DFT results

Compound & Symmetry & System & experimental value & Theory & Remark & Result \\
\hline
tetragonal Co$_{2}$CsP$_{2}$ & I4/mmm & - & - & r2SCAN & - & lattice constant a 3.674 Å; lattice constant c 14.58 Å; density 5.277 g/cm³; mean distance to the nearest neighbour 2.462 Å; shortest distance between two atoms 2.182 Å \\
(101)-oriented tetragonal RbIF surface & I4/mmm & 8.1 Å film & - & HSE06 & - & electron affinity 2.4 eV \\
tetragonal ordered Sn$_{0.0625}$Si$_{0.4375}$Ge$_{0.5}$ & P$\bar{4}$m2 & B$_\text{Si}$ center (site 3 of 4), 1 in 14 & - & r2SCAN & - & substitution energy 0.9 eV \\
(0001)-oriented hexagonal Au$_{3}$V surface & P6$_{3}$/mmc & 4.6 Å film & - & PBEsol+SOC & not the ground state & work function 5.0 eV \\
trigonal Sn$_{4}$HfSe$_{10}$ & P$\bar{3}$m1 & - & - & SevenNet-0+D3(BJ) (machine-learned potential) & doubtful: it relaxed to a cell whose proportions differ from the given one's by over 8% & shear modulus (Hill average) 15.11 GPa; Young's modulus (Hill average) 39.91 GPa; elastic constant C11 88.97 GPa; elastic constant C12 36.92 GPa; elastic constant C13 20.27 GPa; elastic constant C33 37.94 GPa \\
orthorhombic HgB$_{4}$O$_{7}$ & Pmn2$_{1}$ & Al$_\text{Hg}$ center, 1 in 4 & - & WC & doubtful: it includes the strain energy of another functional's geometry & substitution energy -2.3 eV \\
Hf3ZrIn3 & P63/m & (0001) surface, 10.0 Å film & - & HSE06 & - & calculated band gap 0.0 eV \\
rhombohedral AlGa$_{6}$Sb$_{7}$ & R3 & neutral Al$_\text{Ga}$ center (site 2 of 2), 28-atom cell, from the pure elements & - & LAK & doubtful: it includes the strain energy of another functional's geometry & formation energy 0.1 eV \\
(11$\bar{2}$0)-oriented trigonal RhNaS$_{2}$ surface & P$\bar{3}$m1 & 9.0 Å film & - & HSE06 & - & calculated smallest direct gap 1.274 eV \\
hexagonal ZnSc$_{3}$N$_{2}$ & P6$_{3}$/mmc & Co$_\text{Zn}$ center, 1 in 8 & - & HISS & - & largest spin moment on one atom 2.245 μB \\
Li4OsH6 & R-3c & Ir substituting for Os, 1 in 4 & - & PET-OMat-S (machine-learned potential) & - & substitution energy -0.3 eV \\
tetragonal IrTbSi$_{3}$ & I4mm & Ni$_\text{Ir}$ center, 1 in 5 & - & PBEsol & - & substitution energy 0.7 eV \\
Ti5W & Cmmm & - & - & HISS & - & volume 17 Å³/atom \\
SnAg$_{5}$Au$_{6}$ & - & thin (010)-oriented layer, about 9 Å thick ({11-20} on the underlying hexagonal axes), with Cu for the outermost Ag & - & r2SCAN & - & density of states within about 0.2 eV of the Fermi level 0.284 states/eV per atom \\
monoclinic Cr$_{2}$FeS$_{4}$ & C2/m & - & Cr2FeS4 (Fd-3m): volume = 17.85 Å³/atom (diffraction) & r2SCAN & - & volume 14 Å³/atom \\
RbPtO6I & P312 & - & - & PBEsol & doubtful & hole mass (harmonic mean over directions) 6.321 m_e \\